Calculated properties

Calculations on HfNb₃C₂P₂ (P3m1, #156) with LDA (VWN) yield a theoretical Eg of 0.00 eV.
Calculations on CaHF (P4₂22, #93) with WC yield a median ħω of optical transitions of 8.159 eV.
Calculations on ZrTiCo₂ (Fm3̄m, #225) (-2.4% (111) biaxial strain) with N12 yield a D(E) averaged from about 0.2 eV below to about 0.2 eV above EF of 1.259 states/eV per atom, an average electron speed at the Fermi level of 2.673 10⁵ m/s, a max. atomic spin moment ms of 0.000 μ_B, a ΔE vs. the undeformed cell of 1.982 meV/atom and an average in-plane stress (tensile positive) of 0.423 GPa.
Calculations on In₂Sc₃Ga₂N₇ (I4mm, #107) with r2SCAN meta-GGA yield a volume of 11.4 Å3/atom.
With HSE12s, we obtain for Gd₂BiO₂ (I4/mmm, #139) (+2% biaxial strain in (001), no Poisson relaxation) a theoretical Eg of 0.00 eV.
With AM05, we obtain for SrCaFeSnO₆ (F4̄3m, #216) a magnetic moment per atom of 0.36 μ_B/atom.
Calculations on InSbTe₃ (P3m1, #156) with TASK (remark: doubtful: the gap is so narrow that the bands may be crossed or inverted) yield a theoretical Eg of 0.12 eV.
With HSE06 hybrid DFT, we obtain for Mg₂Zn₂TeS₃ (Cm, #8) a volume of 23.5 Å3/atom.
With DFT (PBEsol), we obtain for Pd₆BiAs (R3̄m, #166) (uniaxial strain ε = +0.75% along [0001]) a D(E) averaged from about 0.2 eV below to about 0.2 eV above EF of 0.609 states/eV per atom, a ΔE vs. the undeformed cell of 0.475 meV/atom and an applied uniaxial stress (σ > 0 for tension) of 1.224 GPa.
Calculations on TlSnBi (I4mm, #107) with HSE06 hybrid DFT yield a D(E) averaged from about 0.2 eV below to about 0.2 eV above EF of 0.503 states/eV per atom and an average electron speed at the Fermi level of 10.57 10⁵ m/s.
With SG4, we obtain for PbSnSTe (I4̄m2, #119) a formation energy per atom of -0.33 eV/atom.
Calculations on Cu₂PbGeS₂Se₂ (C2, #5) with HSE06 hybrid DFT yield a theoretical direct band gap of 2.269 eV.
In experiments on Ar (solid, Fm-3m) at ambient pressure, the electron mass is 0.45 m_e (from Wannier series of CH3I impurity, impurity exciton spectra). With r2SCAN+rVV10, we obtain for face-centered cubic Ar (P = 6 GPa) an electron band mass of 0.46 m0.
Calculations on HfTa3Cr4 (P4/mmm) with BLYP yield a D(E) averaged from about 0.2 eV below to about 0.2 eV above EF of 1.311 states/eV per atom.
With r2SCAN meta-GGA, we obtain for Ba3ZnS4 (R-3c) a formation energy per atom of -2.05 eV/atom.
In experiments on C2H8CdI2N4S2 (P21/c), the optical gap is 3.83 eV (ultraviolet cut-off of the transmission spectrum). Calculations on C2H8CdI2N4S2 (P21/c) with DD-RSH-CAM yield a theoretical Eg of 5.63 eV.
With HSE06 hybrid DFT, we obtain for Mg₂AuInS₄ (I4̄2m, #121) an electron band mass of 0.21 m0.
Calculations on Zn₂SSe (I4₁/amd, #141) with r2SCAN meta-GGA yield a D(E) averaged from about 0.2 eV below to about 0.2 eV above EF of 0.204 states/eV per atom.
With DFT (PBEsol), we obtain for CdPb₃Se₂Te₂ (R3m, #160) (remark: doubtful) an electron band mass of 0.20 m0.
With PET-OMat-S (machine-learned potential), we obtain for CoIn₃Ni₄ (P4/mmm, #123) an incompressibility of 126 GPa.
Experiment gives Ni3Se4 (C2/m) a volume of 16.79 Å³/atom (diffraction). Calculations on trüstedtite (Ni₃Se₄) with PET-OMat-S (machine-learned potential) yield a volume of 17.7 Å3/atom.
Calculations on Ti₅MoFe₆ (Immm, #71) (uniaxial strain ε = +3.6% along [100]) with WC yield a D(E) averaged from about 0.4 eV below to about 0.4 eV above EF of 0.785 states/eV per atom, a near-EF spin polarization of 39.39 % and a max. atomic spin moment ms of 0.653 μ_B.
With PET-OMAD-S (machine-learned potential), we obtain for Ag₂Cu₃Al₅ (Cm, #8) (-2.4% (100) biaxial strain) a volume of 14.6 Å3/atom.
With r2SCAN+rVV10, we obtain for Cu₂PbSe₂Te (Imm2, #44) a D(E) averaged from about 0.2 eV below to about 0.2 eV above EF of 0.563 states/eV per atom.
Calculations on C₁₀H₇F₂NO₃S (P1̄, #2) with rVV10 yield an electron band mass of 3.02 m0.
Calculations on Ti4PdPtNi2Si4 (Pm) with MACE-MPA-0 (machine-learned potential) yield a frequency of the lowest Γ-point optical mode (negative values denote imaginary frequencies) of 96.08 cm^-1.
Calculations on PdGeS (Pca2₁, #29) with DFT (PBEsol) yield a GH of 62.91 GPa, a Young's modulus E in the Hill approximation of 162.2 GPa, a median ħω of optical transitions of 2.213 eV, a ν_VRH of 0.289 and an aggregate compressional wave velocity VP of 5.519 km/s.
With HSE12s, we obtain for TaNb₂W₄Cr (R3̄m, #166) a theoretical Eg of 0.00 eV.
Calculations on Rb₃KCd₂Pb₂ (Pm, #6) with DFT (PBEsol) (remark: without LO-TO splitting) yield a highest phonon wavenumber at q = 0 (without LO–TO splitting) of 161 cm^-1.
Calculations on KAgGe₂H₆ (Pm, #6) with DFT (PBEsol) yield an electron band mass of 0.74 m0.
With r2SCAN+rVV10, we obtain for SnSi₄C₃Ge₂ (Imm2, #44) a formation energy per atom of 0.23 eV/atom.
With PET-OMat-S+D3(BJ) (machine-learned potential), we obtain for Hf₄Pd₄TlInSb₂ (I4̄, #82) an elastic stiffness coefficient c44 of 65.97 GPa, a ν_VRH of 0.305, an aggregate compressional wave velocity VP of 4.303 km/s, a transverse acoustic velocity vT in polycrystalline form of 2.278 km/s and an elastic-constant Debye temperature TD of 275.3 K.